InSbSe2Te (R3m), -2% biaxial strain in the (0001) plane by PBE+D3(BJ) -> mean atomic volume 27.0 A^3/atom
potassium silver indium selenide (KAgIn2Se4) (I-4), at 2 GPa by HSEsol (remark: doubtful: the step to a band edge, which was taken from another method's bands, may not hold here) -> theoretical energy gap 0.84 eV
ZnSnO3 (zinc metastannate) (R32), at 5 GPa by HSE06@PBE -> theoretical direct band gap 3.225 eV; vs experimental value: ZnSnO3 (R-3) at ambient pressure: band gap = 3.7 eV (powder, optical absorption)
potassium platinum carbide (K2PtC2) (P-3m1) by GW (G0W0 from PBEsol) -> theoretical energy gap 1.35 eV
Nb-Co-Cu-Ag compound Nb2Co2CuAg (Pmma), +3% shear strain between [100] and [010] by PBEsol -> magnetic moment 0.17 μB/atom
tungsten molybdenum sulfide (WMoS4), nanosheet, -2% uniaxial strain in its plane, at right angles to a shortest lattice vector by Stillinger-Weber (force field) -> strain energy 3.898 meV/atom, uniaxial membrane stress (negative in compression) -2.249 N/m
SnSSe, nanosheet by PBEsol -> ionization potential 6.13 eV
scandium gallium nitride (Sc2GaN3) (Immm) by SCAN (remark: doubtful: it includes the strain energy of another functional's geometry) -> E_f -1.48 eV atom⁻¹